Calculated properties

BEEF-vdW run on AgSr₂LiAs₂ (P6̄m2) finished: B0 = 42 GPa
r2SCAN run on Mg₄Te₃O (P4̄3m) finished: mh* (harmonic average over directions) = 0.542 m_e
AM05 run on AgCoLaSi₂ (F222) finished: total magnetic moment per atom = 0.23 μB/atom
r²SCAN+SOC run on Mo₃Ta₂Nb (Amm2) finished: ΔHf = -0.11 eV atom⁻¹
r2SCAN run on kagome FeGe finished: electronic density of states near the Fermi level (within about 0.2 eV) = 0.505 states/eV per atom, spin polarization ratio near the Fermi energy = 0.56 %, max. atomic spin moment ms = 2.438 Bohr magnetons; vs observed: ordered moment = 1.6 μB (single crystal, for Fe, 4.2 K, single-crystal neutron diffraction)
MACE-MPA-0 (machine-learned potential) run on delafossite InCuO₂ (R3̄m), +1.5% [112̄0] uniaxial strain, lateral dimensions fixed finished: E_strained − E_unstrained = 1.449 meV/atom, uniaxial stress (tension positive) = 2.134 GPa
PBEsol run on ilmenite-type SnZnO₃ (remark: without LO-TO splitting) finished: highest Γ-point phonon frequency = 606 1/cm
PET-OMAD-S (machine-learned potential) run on ordered Hf₀.₅Ti₀.₅Zn (Fm3̄m) (remark: without LO-TO splitting) finished: highest Γ-point phonon frequency = 223 1/cm
PBEsol run on Ga₄B₃Sb₇ (R3m) finished: electronic density of states near the Fermi level (within about 0.4 eV) = 0.090 states/eV per atom, VRH shear modulus G = 40.66 GPa, Hill-averaged Young's modulus = 101.2 GPa, elastic tensor component C11 = 117.5 GPa, elastic tensor component C12 = 38.02 GPa, elastic tensor component C13 = 33.22 GPa
r2SCAN run on Sn6SeTe5 (C2/m) finished: ΔHf = -0.28 eV atom⁻¹
r2SCAN run on Ir₂Fe₃Cr₃N₂ (Fmmm) (remark: doubtful: the run may have ended in a false, metastable or unconverged electronic or spin state) finished: crystal density = 10.35 g/cm3, ⟨dNN⟩ = 2.102 Å, lattice constant a = 7.694 Å, lattice parameter b = 7.835 Å, lattice constant c = 7.835 Å, average bond length from Cr to its 2 closest atoms = 1.937 Å
TM run on Cr3Si-type SnMo₃ finished: electronic density of states near the Fermi level (within about 0.2 eV) = 0.594 states/eV per atom
HSE06 run on chalcopyrite SnCdP₂ (I4̄2d), [110]–[001] shear strain: +3% finished: computed minimum direct energy gap = 1.092 eV, E_strained − E_unstrained = 3.168 meV/atom, tangential stress = 1.327 GPa; vs observed: unstrained SnCdP2 (chalcopyrite, I-42d): band gap = 1.17 eV (298 K, direct)
HSE06 run on Bi₄Cu₂Mg₂Ba₃ (P3̄m1) finished: computed minimum direct energy gap = 0.448 eV
PBEsol+D3(BJ) run on AlRbCs₂Cl₆ (Fm3̄m) finished: average electronic part of the relative permittivity = 2.692, orientationally averaged refractive index in the long-wavelength limit = 1.641, linear birefringence (e-ray index minus o-ray index) = 0.000
PBEsol run on SrSiAsP (I2₁2₁2₁) finished: volume per atom = 23.5 Å3/atom
r2SCAN run on AlInHgTe₄ (I4̄) (remark: without LO-TO splitting) finished: highest Γ-point phonon frequency = 311 1/cm
OFR2 run on NbO-type WN, (001)-plane biaxial strain: -2% finished: electronic density of states near the Fermi level (within about 0.2 eV) = 0.278 states/eV per atom, E_strained − E_unstrained = 28.89 meV/atom, average in-plane normal stress (+ tensile, − compressive) = -20.81 GPa
AM05 run on WMoKCs₃O₈ (P3m1) (remark: doubtful) finished: mh* (harmonic average over directions) = 4.648 m_e
RPA@r²SCAN run on BiOF (P3m1) finished: ΔHf = -1.56 eV atom⁻¹
optB88-vdW run on TlY₂CsSe₄ (P6̄m2) finished: computed minimum direct energy gap = 2.277 eV
r2SCAN run on SiGe (P4322), +1.2% uniaxial strain along [001] finished: volume per atom = 21.5 Å3/atom
SevenNet-l3i5 (machine-learned potential) run on CsClF₆ (R3̄), (0001)-plane biaxial strain: +0.8% finished: volume per atom = 19.0 Å3/atom
TPSSh run on AlGa₃InSb₅ (Imm2) finished: computed Eg = 0.63 eV